Computed values

- Hf3MnPd12 [P4/mmm, no. 123], [001]–[110] shear strain: +1.5%: HISS net moment 0.3 μB/atom
- MgTaRh2 [P4/mmm, no. 123]: vdW-DF volume 16 Å³/atom
- Ga5N4Sb [R3m, no. 160]: GFN1-xTB (tight binding) volume 15 Å³/atom
- Bi3SbSeTe5 [R3m, no. 160]: HSE06+D3 volume 33 Å³/atom
- Sb2AlNAs2 [P-3m1]: r2SCAN+D3(BJ) density of states within about 0.2 eV of the Fermi level 0.220 states/eV per atom
- Ge2Sn2TeSSe2 [Cm, no. 8], under 2 GPa pressure: rev-vdW-DF2 volume 24 Å³/atom
- YOI [R-3m], +2.4% biaxial strain in the (0001) plane: SevenNet-l3i5+D3(BJ) (machine-learned potential) energy relative to the unstrained cell 9.655 meV/atom, mean in-plane stress, positive in tension 2.654 GPa
- Mg2SiSe4 [Fd-3m, no. 227]: r2SCAN hole mass (harmonic mean over directions) 0.594 m_e, shear modulus (Hill average) 35.58 GPa, Young's modulus (Hill average) 90.69 GPa, elastic constant C11 102.4 GPa, elastic constant C12 49.35 GPa
- Pb2CdS3 [I4/mmm], +1% biaxial strain in the (110) plane: HSE06 strain normal to the (110) plane -0.229 %
- sodium niobate [P4mm, no. 99], [001]–[110] shear strain: +1.8%: TASK (remark: doubtful) hole mass (harmonic mean over directions) 1.619 m_e
- K2CdTiO4 [I-4]: evGW0@PBEsol (remark: doubtful: differences from other cells or methods may come from unequal k-meshes, smearings or other settings) calculated smallest direct gap 5.255 eV
- C4H10F4GeS2 [P2_1/c, no. 14], under 6 GPa pressure: rVV10 volume 8 Å³/atom; vs measured: C4H10F4GeS2 (P21/c) at ambient pressure: volume = 10.28 Å³/atom (120 K, diffraction)